First-principles data

We ran r2SCAN meta-GGA on a sheet of LaZrBr2 and found that its density of states within about 0.2 eV of the Fermi level is 1.062 states/eV per atom.
When As₂F₁₂KTl (#2) is calculated with AM05 (remark: doubtful), the hole mass (harmonic mean over directions) is 6.022 m_e.
When Al₂Ga₄N₅P (#156) ((0001) plane strained biaxially by +2.4%) is calculated with PBE+D3(BJ)+SOC, the density of states within about 0.4 eV of the Fermi level is 0.038 states/eV per atom.
We ran EAM (force field) on Co₆FePt (#123) and found that its shear modulus (Hill average) is 50.17 GPa, its Young's modulus (Hill average) is 137.4 GPa, its elastic constant C11 is 217.1 GPa, its elastic constant C12 is 150.7 GPa, its elastic constant C13 is 165.4 GPa and its elastic constant C33 is 184.9 GPa.
When CrO₆W (#123) is calculated with r2SCAN meta-GGA, the density of states within about 0.2 eV of the Fermi level is 0.372 states/eV per atom.
We ran r2SCAN meta-GGA on LuMn₃O₉Sc₂ (#185) and found that its net moment is 0.0 μB/atom.
We ran GFN1-xTB (tight binding) on HfO₈Ti₃ (#65) and found that its volume is 10 Å³/atom.
We ran DFT (PBE) on V2CoBC (Pnnm) and found that its largest spin moment on one atom is 0.010 μB.
When AlGa₅N₆ (#8) is calculated with DFT (PBEsol), the energy of formation is -0.8 eV/atom.
When MoNbSe₂Te₂ (#187) is calculated with r2SCAN+rVV10 (remark: doubtful: it includes the strain energy of another functional's geometry), the energy of formation is -0.6 eV/atom.
We ran r2SCAN meta-GGA on AgAl₂Cu (#187) and found that its volume is 15 Å³/atom.
When Zn2SSe (P3m1) (+3% biaxial strain in the (0001) plane) is calculated with PET-OMat-S (machine-learned potential), the energy relative to the unstrained cell is 14.94 meV/atom and the mean in-plane stress, positive in tension is 3.459 GPa.
When a sheet of Mn2AsPS6 (+6% biaxial strain in its plane) is calculated with r2SCAN meta-GGA (remark: doubtful), the ionization energy is 6.2 eV.
When B2 LaZn is calculated with SevenNet-0 (machine-learned potential), the shear modulus (Hill average) is 13.51 GPa, the Young's modulus (Hill average) is 37.19 GPa, the elastic constant C11 is 64.75 GPa, the elastic constant C12 is 43.03 GPa, the elastic constant C44 is 15.62 GPa and the Poisson's ratio (Hill average) is 0.377.
When O₆SnSr₂Ti (#87) is calculated with DFT (PBEsol) (remark: doubtful: it includes the strain energy of another functional's geometry), the energy of formation is -2.8 eV/atom.
When Si₁₁Sn (#8) is calculated with PET-OMat-S (machine-learned potential), the elastic Debye temperature is 527.6 K.
We ran PET-OMAD-S (machine-learned potential) on hcp ruthenium ((10-10) plane strained biaxially by +1.5%) and found that its volume is 14 Å³/atom. In experiments on unstrained Ru (P63/mmc), the volume is 13.57 Å³/atom (diffraction).
We ran DFT (PBEsol) on α-cobalt (#194) ((0001) plane strained biaxially by +1%) and found that its calculated band gap is 0.0 eV. Measurements on unstrained Co (P63/mmc) find a band gap of 0 eV (a metal, no gap).
We ran DFT-LDA on NiFe (Imma) and found that its net moment is 1.5 μB/atom. Measurements on Fe0.5Ni0.5 (alloy, Fm-3m) find a saturation moment per atom of 1.69 μB (experimental value quoted from Swartzendruber et al.).
When rock-salt AgCl (Fm-3m) (-1.6% uniaxial strain along [001]) is calculated with DFT (PBE), the lowest optical phonon at the zone centre (negative if imaginary) is 83.43 cm⁻¹, the mean electronic relative permittivity is 4.950, the long-wavelength refractive index (mean over directions) is 2.225 and the birefringence (extraordinary less ordinary index) is 0.038. Experiment gives unstrained AgCl (Fm-3m) an electronic permittivity of 3.97 and a refractive index of 2.07 (printed as n_e).
When CuAl3 (R-3m) is calculated with SevenNet-l3i5 (machine-learned potential), the energy of formation is -0.1 eV/atom.
When Fe5Ni (Cmmm) (+1.5% biaxial strain in the (001) plane) is calculated with optB88-vdW, the density of states within about 0.2 eV of the Fermi level is 0.928 states/eV per atom, the spin polarisation near the Fermi level is -54.75 % and the largest spin moment on one atom is 2.610 μB.
When YNbO4 (P-4m2) (at 16 GPa) is calculated with PW91, the calculated smallest direct gap is 2.168 eV. Experimentally, YNbO4 (monoclinic fergusonite, C2/c) at ambient pressure has a band gap of 4.56 eV (powder, 300 K, diffuse reflectance).
We ran DFT (PBE) on Sr2RuNbO6 (I4/m) (-1.5% biaxial strain in the (001) plane, other dimensions held) and found that its mean distance to the nearest neighbour is 2.109 Å, its shortest distance from Ru to its first shell of neighbours is 2.001 Å and its longest distance from Ru to its first shell of neighbours is 2.027 Å.